DFT results

- Mg3Hg2Se5 [Imm2]: r2SCAN bulk modulus 49 GPa
- alpha-sodium molybdate: HSE06 computed least direct gap 6.16 eV, computed band gap with spin-orbit coupling 6.13 eV, density 3.61 g/cm³, energy above competing phases -107 meV/atom; vs measured: optical gap = 4.57 eV (absorption edge from [F(R)hv]^2 plot, UV-Vis diffuse reflectance), density = 3.6 g/cm³ (cubic, H1_1 type)
- KSrN4 [C2/m, monoclinic], (112) facet: r²SCAN+rVV10 work function 1.26 eV
- Mo11Cr5 [Pm, monoclinic]: r2SCAN bulk modulus 206 GPa
- AuCrO4 [P-1, triclinic], temperature: 300, grain: 50, mass of: Au, mass: 52.0: Boltzmann equation in r²SCAN+U, with Au's mass set to 52 (remark: without scattering by spins) mean lattice thermal conductivity at 300 K by the Boltzmann equation in r2SCAN+U, with one element's mass changed 11.79 W/(m K), lattice thermal conductivity in its best direction at 300 K by the Boltzmann equation in r2SCAN+U, with one element's mass changed 14.58 W/(m K), lattice thermal conductivity in its worst direction at 300 K by the Boltzmann equation in r2SCAN+U, with one element's mass changed 7.07 W/(m K), ratio of the best direction's lattice thermal conductivity to the worst's at 300 K by the Boltzmann equation in r2SCAN+U, with one element's mass changed 2.06, mean lattice thermal conductivity with one isotope of each element at 300 K by the Boltzmann equation in r2SCAN+U, with one element's mass changed 11.81 W/(m K), lattice thermal conductivity along a at 300 K by the Boltzmann equation in r2SCAN+U, with one element's mass changed 10.55 W/(m K)
- Ni5GaAl2 [Cmmm, orthorhombic], (221) facet, treated as non-magnetic: r2SCAN surface energy 1.84 J/m²
- Sr2Nb5O9 [P4/mmm, tetragonal], (100) facet: PBEsol surface energy 1.31 J/m²
- U2PtC2 [I4/mmm]: r²SCAN, from the optical spectrum plasma energy of the free electrons 3.11 eV
- PbSnO3 [R-3]: r²SCAN's bands fitted to HSE06's (with spin-orbit coupling) band gap of the bands used, in HSE06 with spin-orbit coupling 4.00 eV
- Pb2CrO5 [C2/m]: r²SCAN0 formation energy -1.42 eV per atom; vs measured: formation enthalpy = -1172 kJ/mol (298.15 K, acid solution calorimetry)
- Li2V4O11 [C2/m, monoclinic]: r²SCAN+D4 density 3.47 g/cm³, energy above competing phases 33 meV/atom
- Y5N4 [P-3m1, trigonal], (01-14) facet: LDA surface energy 1.23 J/m²
- Fe8Co2Ga [C2/m]: r²SCAN, with independent particles film's extinction coefficient k at 193 nm 1.48, film's refractive index n at 193 nm 1.30, thickness for an optical density of 3 at 193 nm 75 nm
- Sr2NiIr2 [Immm]: r2SCAN ratio of the second-greatest to the greatest of the three principal plasma energies 0.67, share of sunlight that a flat surface absorbs 47 %, transmittance of daylight through a film 200 nm thick 0.00 %, plasmonic quality −ε1/ε2 at 555 nm 0.00, reflectance at 555 nm 47 %, contrast of the reflectance between polarisations at 555 nm 24 points
- Ga2TeS2 [I41md]: r²SCAN+rVV10 bulk modulus 33 GPa
- TaBeB [P-6m2, hexagonal]: the Boltzmann equation for a metal (on r²SCAN's electron-phonon coupling, with PBEsol's spin-orbit correction) mean free path of electrons at 300 K in r2SCAN, with any correction for spin-orbit coupling 77.6 nm, phonon-limited resistivity at 300 K in r2SCAN, with any correction for spin-orbit coupling 11.92 μΩ cm, resistivity at 300 K of a square wire 8 nm wide in r2SCAN, with any correction for spin-orbit coupling 96.8 μΩ cm, Drude lifetime of the electrons at 300 K in r2SCAN, with any correction for spin-orbit coupling 120.8 fs, ratio of the highest to the lowest resistivity by direction 1.02, phonon-limited resistivity at 300 K along the best direction 11.85 μΩ cm
- AgCdInSe3 [Cm, monoclinic], (001) facet: r²SCAN+rVV10 surface energy 0.50 J/m²
- ZrCuSiAs-type LaMnAsO [P4/nmm, tetragonal], (114) facet: r2SCAN (remark: perhaps lowered by a distortion) surface energy 1.45 J/m²
- RbTl2Sn2 [I4/mmm, tetragonal], (001) facet: r²SCAN+rVV10 surface energy 0.54 J/m²
- NbVO5 [Pnma, orthorhombic], (011) facet: r2SCAN surface energy 0.54 J/m²
- Rb2Au4Cd5 [Fmmm], (010) surface: r2SCAN surface energy 0.41 J/m²
- ordered In1.5Al0.5O3 [R-3, rhombohedral]: Boltzmann equation in r²SCAN share of the lattice thermal conductivity that is tunnelling between modes at 300 K by the Boltzmann equation in r2SCAN 4.10 %, ratio of the best direction's lattice thermal conductivity to the worst's at 300 K by the Boltzmann equation in r2SCAN 1.21, lattice thermal conductivity in its worst direction at 300 K by the Boltzmann equation in r2SCAN 11.24 W/(m K), mean width of the phonons, as a share of their frequency, at 300 K by the Boltzmann equation in r2SCAN 1.67 %, mean lattice thermal conductivity in r2SCAN at 300 K 12.82 W/(m K)
- Gd5Ni2Sb [I4/mcm, tetragonal]: Meep, on r²SCAN+rVV10 wire-grid extinction ratio at 248 nm 24.5 dB, wire-grid transmittance at 248 nm 45 %
- RaAg2GeS4 [I-42m, tetragonal]: HSE06 computed least direct gap 2.31 eV
- Cu2ZnInGaSe5 [C2221, orthorhombic]: r2SCAN strongest infrared line 214 cm⁻¹, strength of the strongest infrared line 278 km/mol per formula unit, strength per volume of all the infrared lines 6.63 km/mol per Å³, share of the strongest infrared line in the strength of all 18 %, highest vibration at Γ, without the longitudinal shift 242 cm⁻¹
- FeIr4Al5 [P4/mmm]: r2SCAN volume 13.0 Å³ per atom
- SrAs2O6 [P63/mcm], temperature: 300, mass of: Sr, mass: 175.0: Boltzmann equation in r²SCAN+rVV10, with Sr's mass set to 175 mean lattice thermal conductivity at 300 K by the Boltzmann equation in r2SCAN, with one element's mass changed 13.64 W/(m K), lattice thermal conductivity in its best direction at 300 K by the Boltzmann equation in r2SCAN, with one element's mass changed 16.65 W/(m K), lattice thermal conductivity in its worst direction at 300 K by the Boltzmann equation in r2SCAN, with one element's mass changed 7.60 W/(m K), ratio of the best direction's lattice thermal conductivity to the worst's at 300 K by the Boltzmann equation in r2SCAN, with one element's mass changed 2.19, mean lattice thermal conductivity with one isotope of each element at 300 K by the Boltzmann equation in r2SCAN, with one element's mass changed 13.71 W/(m K), mean width of the phonons, as a share of their frequency, at 300 K by the Boltzmann equation in r2SCAN, with one element's mass changed 0.87 %
- InSiO3 [P-31m, trigonal]: Boltzmann equation in r²SCAN ratio of the best direction's lattice thermal conductivity to the worst's at 300 K by the Boltzmann equation in r2SCAN 1.52, lattice thermal conductivity in its worst direction at 300 K by the Boltzmann equation in r2SCAN 19.07 W/(m K), mean width of the phonons, as a share of their frequency, in r2SCAN at 300 K 0.9 %, mean lattice thermal conductivity at 300 K by the Boltzmann equation in r2SCAN 25.63 W/(m K)
- Ag2CdSnTe4 [I-42m]: r²SCAN+rVV10 lattice thermal conductivity in its best direction at 300 K by the Boltzmann equation in r2SCAN 0.98 W/(m K)
- ordered Cd0.75Zn0.25S [P-43m, cubic]: r2SCAN bulk modulus 64 GPa
- aluminate sodalite Ca4Al6O12Te: r2SCAN computed least direct gap 3.67 eV
- LiCaP [Pnma, orthorhombic]: r2SCAN lattice thermal conductivity in its best direction at 300 K by the Boltzmann equation in r2SCAN 5.76 W/(m K)